- L12 Pd₃Cr (No. 221): HSE03 net magnetization 0.10 Bohr magnetons per atom
- BaTiMnAs2O (Pmmm): DFT (r2SCAN) net magnetization 0.57 Bohr magnetons per atom
- Tl₂MoNaF₆ (No. 225), under biaxial strain of +1% in the (111) plane: DFT (r2SCAN) net magnetization 0.30 Bohr magnetons per atom
- FeN₄ (No. 2): DFT (r2SCAN) net magnetization 0.00 Bohr magnetons per atom
- HgTi (No. 123): OFR2 net magnetization 0.52 Bohr magnetons per atom
- VSrF₆ (No. 166): revPBE0 net magnetization 0.12 Bohr magnetons per atom
- In₂MoNaF₆ (No. 225): DFT (r2SCAN) net magnetization 0.30 Bohr magnetons per atom
- RhCuF₄ (No. 65): rVV10 net magnetization 0.05 Bohr magnetons per atom
- Mn₂DyO₆ (No. 162): DFT (r2SCAN) (remark: not the ground state) net magnetization 1.16 Bohr magnetons per atom
- AlRh₂Mo (No. 139): DFT (LDA) net magnetization 0.00 Bohr magnetons per atom
- NiFeLa₂O₆ (No. 148): PBEsol+SOC net magnetization 0.40 Bohr magnetons per atom
- VNbCuO₆ (No. 1): DD-RSH-CAM net magnetization 0.11 Bohr magnetons per atom
- OsLi₂Cl₆ (No. 148): r2SCAN+D3(BJ)+SOC net magnetization 0.20 Bohr magnetons per atom
- MoNbSeTe₃ (No. 156), under biaxial strain of -3% in the (0001) plane: DFT (LDA) net magnetization 0.00 Bohr magnetons per atom
- Pb₂Mn₃Sc (No. 164): TM (remark: not the ground state) net magnetization 1.08 Bohr magnetons per atom
- SnCo₂Sc (No. 225), at 20 GPa: DFT (LDA) net magnetization 0.23 Bohr magnetons per atom [observed: SnCo2Sc (Fm-3m) at ambient pressure: saturation moment per atom = 0.255 μB (at 4.2 or 5 K)]
- PdMn₂Cr (No. 225): DFT-PBEsol (remark: doubtful) net magnetization 1.19 Bohr magnetons per atom
- PtNi3O6 (R3): r2SCAN+rVV10 net magnetization 0.00 Bohr magnetons per atom
- NiMg₂O₃ (No. 71), uniaxial [100] strain of -1.5%: DFT-PBEsol net magnetization 0.00 Bohr magnetons per atom
- CoPdNi4 (Cmmm), +2.25% biaxial strain in the (001) plane: PBEsol+SOC net magnetization 0.79 Bohr magnetons per atom
- V₂CoO₆ (No. 12): DFT (r2SCAN) net magnetization 0.33 Bohr magnetons per atom [observed: saturation moment per atom = 0.5 μB (powder, in a saturating field, 2 K, SQUID-VSM)]
- Mn2CoGe (F-43m), +4.5% shear strain between [110] and [001]: r2SCAN+rVV10 (remark: doubtful: the run may have ended in a false, metastable or unconverged electronic or spin state) net magnetization 2.19 Bohr magnetons per atom [observed: unstrained Mn2CoGe (F-43m): saturation moment per atom = 0.7475 μB (polycrystal, 5 K, SQUID)]
- CdNiC2O6 (R-3), -1% biaxial strain in the (0001) plane: DFT (r2SCAN) net magnetization 0.20 Bohr magnetons per atom
- 1T-VTe₂, +2.25% shear deformation between [11̄00] and [112̄0]: TM net magnetization 0.41 Bohr magnetons per atom
- SnMnS₄ (No. 10), +4.5% shear deformation between [010] and [001]: MS-PBEl net magnetization 0.50 Bohr magnetons per atom
- Mn₃Cd₂SSe₄ (No. 160): DFT-PBEsol (remark: not the ground state) net magnetization 1.50 Bohr magnetons per atom
- Fe4BiAs (Imma): DFT (LDA) net magnetization 1.71 Bohr magnetons per atom
- CoTiS₂ (No. 162): DFT-PBEsol (remark: doubtful) net magnetization 0.06 Bohr magnetons per atom
- AuNiPt₄ (No. 123): PBEsol+SOC net magnetization 0.20 Bohr magnetons per atom
- Pt₂Mn₃ (No. 123), uniaxial [100] strain of -1%: DFT-PBEsol (remark: not the ground state; doubtful) net magnetization 1.75 Bohr magnetons per atom
- GaNiFeMn (No. 216): SCAN net magnetization 1.03 Bohr magnetons per atom [observed: saturation moment per atom = 0.8625 μB (5 K, SQUID magnetometry)]
- Mo₂VTiO₆ (No. 146), under biaxial strain of +1.2% in the (0001) plane: r2SCAN+D3(BJ)-ATM (remark: doubtful) net magnetization 0.10 Bohr magnetons per atom